| compound | symmetry | case | functional | mean atomic volume [Å^3/atom] | measured |
|---|---|---|---|---|---|
| C54 TiSi2 | Fddd | +2.4% biaxial strain in the (001) plane | PBEsol | 14.4 | unstrained TiSi2 (Fddd): volume 14.14 Å³/atom (diffraction) |
| MnZnO2 | Pmc21 | -1% biaxial strain in the (001) plane | optB88-vdW | 12.7 | - |
| intermetallic BaAl<sub>4</sub> | No. 139 | - | PET-OMat-S (machine-learned potential) | 23.8 | - |
| barium iron nickel phosphide (BaFe<sub>3</sub>Ni<sub>6</sub>P<sub>5</sub>) | No. 194 | - | PBE | 13.2 | - |
| Fe<sub>4</sub>B<sub>3</sub>C<sub>3</sub>O<sub>15</sub> | No. 146 | - | PBE+U | 13.0 | - |
| InB3Al2N6 | Cm | - | PET-MAD-S 1.6 (machine-learned potential) | 9.0 | - |
| Ba2ZnWO6 | Fm-3m | - | MACE-MPA-0 (machine-learned potential) | 14.1 | volume 13.37 Å³/atom (diffraction) |
| strontium cadmium arsenide (SrCd<sub>2</sub>As<sub>2</sub>) | No. 164 | uniaxial strain ∥ [1-100]: +1% | PBEsol | 25.2 | - |